First-principles data

With LDA, we obtain for the (100) facet of ZrMoN (P4/nmm, no. 129) (8.0 Å thick layer) a computed energy gap of 0.00 eV.
Calculations on In8P3Sb5 (Cm, no. 8) with HSEsol yield a computed energy gap of 0.00 eV.
Calculations on the (110) surface of Cs2ScAgF6 (Fm-3m) (12.6 Å film) with HSE06 yield a computed energy gap of 4.83 eV.
Calculations on rocksalt FeO with PBEsol+DMFT yield a computed energy gap of 2.88 eV.
With r2SCAN, we obtain for the (11-20) facet of In3PSb2 (P-3m1, no. 164) (6.0 Å thick layer) a computed energy gap of 0.00 eV.
Calculations on Mg2Cd2HgSeTe4 (Cm) with LAK yield a computed energy gap of 1.38 eV.
With HSE03+SOC, we obtain for Ca3Ag2F8 (P2/m) a computed energy gap of 3.96 eV.
With HSE06, we obtain for the (11-20) surface of CoPt3 (R-3m) (4.1 Å film) a computed energy gap of 0.00 eV.
With LDA, we obtain for RuB (Immm, no. 71) a computed energy gap of 0.00 eV.
Calculations on the (001) facet of TaIrSi (Pnma, no. 62) (14.5 Å thick layer) with LDA yield a computed energy gap of 0.00 eV.
With HSE06, we obtain for BaCu2Te2 (Pnma, no. 62) a computed energy gap of 1.25 eV.
With HSE06, we obtain for CsBrF2 (P6_3/mmc, no. 194) a computed energy gap of 4.91 eV.
With HSE06+D3(BJ), we obtain for a 2D form of HfTiSnS6 (Cm, no. 8) (1-layer-thick film) a computed energy gap of 1.60 eV.
Calculations on the (0001) facet of La3Y2 (R-3m, no. 166) (14.6 Å thick layer) with HSE06 yield a computed energy gap of 0.00 eV.
With PBEsol, we obtain for Mg4GaSn (P4/mmm, no. 123) a computed energy gap of 0.00 eV.
With GW (G0W0 from r2SCAN), we obtain for Be3Zn2CdSe3Te3 (P31m, no. 157) a computed energy gap of 2.70 eV.
With LDA, we obtain for W4Mo5 (I4/mmm, no. 139) a computed energy gap of 0.00 eV.
With HISS, we obtain for the (001) surface of GeO2 (C2/m) (19.6 Å film) a computed energy gap of 5.61 eV. Measurements on bulk GeO2 (rutile, P42/mnm) find a band gap of 4.68 eV (10 K, optical absorption).
Calculations on the (100) facet of Ca6ZnAl (I4/mmm, no. 139) (7.9 Å thick layer) with HSE06 yield a computed energy gap of 0.00 eV.
Calculations on FePt5Ni6 (Immm) with PBEsol+DMFT yield a computed energy gap of 0.00 eV.
With HSE06, we obtain for the (110) facet of Ti6N5 (C2/m, no. 12) (8.5 Å thick layer) a computed energy gap of 0.00 eV.
Calculations on the (100) surface of SrZnO2 (Pnma) (14.5 Å film) with HSE03 (remark: doubtful: the cells may differ in a second way, such as a distortion that only some of them made, so their differences needn't come from the stated change) yield a computed energy gap of 2.16 eV. As measured, SrZnO2 (Pnma) has a band gap of 3.95 eV (nanostructure, optical absorption edge).
Calculations on a sheet of ZrSn4S10 (C2/m) (2 layers) with HSE06+D3(BJ) yield a computed energy gap of 1.82 eV.
With LDA, we obtain for the (0001) facet of Pt3Cu2 (R-3m, no. 166) (10.8 Å thick layer) a computed energy gap of 0.00 eV.
Calculations on Y2SSe2 (C2/m, no. 12) with GW (G0W0 from r2SCAN) yield a computed energy gap of 2.70 eV.
Calculations on CuAgZnSiSe2Te2 (C2, no. 5) with HSEsol yield a computed energy gap of 0.93 eV.
With HISS, we obtain for the (11-20) facet of KLiPdCl6 (P312, no. 149) (6.3 Å thick layer) a computed energy gap of 3.63 eV.
Calculations on the (111) facet of L12 Ni3Ge (6.1 Å thick layer) with r2SCAN yield a computed energy gap of 0.00 eV.
With rev-vdW-DF2, we obtain for the (001) facet of Ti2WCu4Al (P2_1/m, no. 11) (11.3 Å thick layer) a computed energy gap of 0.00 eV.
Calculations on In2AsPS6 (Imm2, no. 44) with LDA yield a computed energy gap of 1.04 eV.
With HSE06, we obtain for the (001) surface of Pt5Ni7 (C2/m) (11.0 Å film) a computed energy gap of 0.00 eV.
With HSE06@PBE, we obtain for the (100) surface of stishovite (SiO2) (P42/mnm) (8.4 Å film) a computed energy gap of 6.74 eV. Experimentally, bulk SiO2 (P42/mnm) has an optical gap of 8.75 eV (single crystal, 290 K, optical absorption threshold).